We ran DFT (PBEsol) on magnesium metavanadate (MgV$_{2}$O$_{6}$) (C2/m, #12) and found that its shortest distance between two atoms is 1.627 Å. When a sheet of tolbachite (CuCl2) (C2/m) (1 layer) is calculated with PBE+D3(BJ), the formation energy is -0.51 eV per atom. When neutral V$_\text{Se}$ in a sheet of ordered GeS$_{0.5}$Se$_{0.5}$ (supercell size: 32 atoms) is calculated with PBE0@PBE, the ionization potential is 5.03 eV. When S substituting for N in Hf4CN2 (I4/mmm) (1 in 10) is calculated with DFT (r2SCAN) (remark: doubtful), the substitution energy is 1.76 eV. We ran PET-OMat-S (machine-learned potential) on a (101) slab of Mn$_{2}$CsP$_{2}$ (I4/mmm, #139) (7.3-Å-thick slab) and found that its surface energy is 0.75 J/m². We ran DFT (PBEsol) on a 2D form of Ge$_{3}$Sb$_{6}$SeS$_{2}$Te$_{9}$ (remark: doubtful) and found that its ionization potential is 4.94 eV. When a (11$\bar{2}$0) slab of 2H-copper scandium oxide (P6$_{3}$/mmc, #194) (4.8-Å-thick slab) is calculated with rigid-ion Morse (force field), the surface energy is 1.21 J/m². We ran DFT-LDA on a (0001) slab of hcp elemental iron (P6$_{3}$/mmc, #194) (15.4-Å-thick slab) (remark: doubtful) and found that its density of states within about 0.2 eV of the Fermi level is 1.418 states/eV per atom. We ran PET-OMat-S (machine-learned potential) on a (010) slab of AlIn$_{2}$N$_{3}$ (Imm2, #44) (5.1-Å-thick slab) and found that its surface energy is 1.52 J/m². We ran DFT (PBE) on Pb2SnS2Se (P3m1) and found that its formation energy is -0.50 eV per atom. When Au substituting for Cu in SrCu2As2 (I4/mmm) (1 in 10) is calculated with DFT (PBEsol), the substitution energy is 0.20 eV. When ordered CdSe$_{0.5}$Te$_{0.5}$ (P3m1, #156) is calculated with revPBE, the calculated smallest direct gap is 0.287 eV. We ran DFT (PBEsol) on Sn$_\text{Ga}$ in CuAu-ordered Ga$_{0.5}$In$_{0.5}$Sb (P$\bar{4}$m2, #115) (12.5% Sn substitution) and found that its lattice constant a is 4.496 Å, its lattice constant c is 6.374 Å, its mean distance from the doped site to its 4 nearest neighbours is 2.866 Å and its change in volume per atom is 2.084 %. When a (110) slab of CsCl-type AgLi (Pm$\bar{3}$m, #221) (13.4-Å-thick slab) is calculated with DFT (r2SCAN) (remark: doubtful), the density of states within about 0.2 eV of the Fermi level is 0.302 states/eV per atom. When Fe$_\text{W}$ in Co$_{6}$WTa (P4/mmm, #123) (1/4 substitution) is calculated with DFT (PBEsol), the density of states within about 0.4 eV of the Fermi level is 1.067 states/eV per atom, the spin polarisation near the Fermi level is 4.43 %, the net spin moment of the cell is 5.75 μB and the largest spin moment on one atom is 2.712 μB. When a 2D form of ordered WS$_{1.5}$Se$_{0.5}$ (Pmn2$_{1}$, #31) (thickness 1 layer) is calculated with hybrid DFT (HSE06) (remark: doubtful), the ionization potential is 6.12 eV. We ran vdW-DF-C09 on a (11$\bar{2}$0) slab of ordered Hf$_{0.5}$Zr$_{0.5}$N (P$\bar{6}$m2, #187) (6.3-Å-thick slab) and found that its work function is 3.31 eV. We ran DFT (PBE) on a (100) slab of C54 titanium disilicide (3.6-Å-thick slab) and found that its work function is 3.93 eV. Measurements on TiSi2 (Fddd) find a work function of 4.53 eV (photoemission in ultrahigh vacuum). When Al$_{4}$Ni$_{11}$Cu (Pm$\bar{3}$m, #221) is calculated with PET-OMat-S (machine-learned potential), the formation energy is -0.38 eV per atom. When a (10$\bar{1}$0) slab of hcp elemental ruthenium (11.8-Å-thick slab) is calculated with DFT (PBEsol), the density of states within about 0.2 eV of the Fermi level is 1.198 states/eV per atom. When a (100) slab of Ag$_{2}$CaP$_{2}$ (I4/mmm, #139) (6.3-Å-thick slab) is calculated with DFT (PBE) (remark: doubtful), the density of states within about 0.2 eV of the Fermi level is 0.495 states/eV per atom. When a 2D form of ordered W$_{0.5}$Mo$_{0.5}$Te$_{2}$ (Pmn2$_{1}$, #31) (thickness 1 layer) is calculated with DFT-LDA, the density of states at the Fermi level is 0.197 states/eV per atom. We ran rev-vdW-DF2 on neutral V$_\text{Mo}$ in GaMoAs (Fmm2, #42) (+0.8% biaxial (110) strain, 27-atom supercell, elemental reference states) (remark: doubtful: it includes the strain energy of another functional's geometry) and found that its formation energy is 1.56 eV. When Au$_\text{Cd}$ in Cd$_{2}$Zr (Fd$\bar{3}$m, #227) (1/16 substitution) is calculated with DFT-LDA (remark: doubtful: it includes the strain energy of another functional's geometry), the substitution energy is -0.42 eV. We ran DFT (PBEsol) on neutral V$_\text{N}$ (next to 5 Nb and 1 Ta) in ordered Ta$_{0.25}$Nb$_{0.75}$N (Pmm2, #25) (supercell size: 32 atoms) and found that its mean outward shift of the defect site's first shell of neighbours is -0.001 Å and its largest shift of a host atom is 0.038 Å. We ran MACE-MPA-0 (machine-learned potential) on a (10$\bar{1}$0) slab of Li$_{2}$HCl (R$\bar{3}$m, #166) (6.7-Å-thick slab) and found that its surface energy is 0.37 J/m². We ran SevenNet-0 (machine-learned potential) on HfZrCN (P4/mmm) and found that its volume is 12.4 Å³ per atom. We ran r2SCAN+D4 on a sheet of rhombohedral Sb2Se3 (R-3m) (1 layer) and found that its cleavage energy is 0.26 J/m². When a (100) slab of Cu3Ti-type SnCu$_{3}$ (8.5-Å-thick slab) is calculated with DFT (r2SCAN), the density of states within about 0.2 eV of the Fermi level is 0.256 states/eV per atom. We ran DFT (PBE) on a (10$\bar{1}$0) slab of In$_{2}$ScLa$_{3}$ (P$\bar{3}$m1, #164) (19.2-Å-thick slab) and found that its work function is 3.23 eV. We ran DFT (PBE) on As$_\text{Sn}$ (site 2 of 7) in Ge$_{5}$Sn$_{7}$ (Cm, #8) (14.3% As substitution) and found that its density of states within about 0.4 eV of the Fermi level is 0.255 states/eV per atom. We ran DFT (PBEsol) on a (100) slab of Al$_{3}$PAs$_{2}$ (I$\bar{4}$m2, #119) (9.9-Å-thick slab) and found that its ionization potential is 5.43 eV.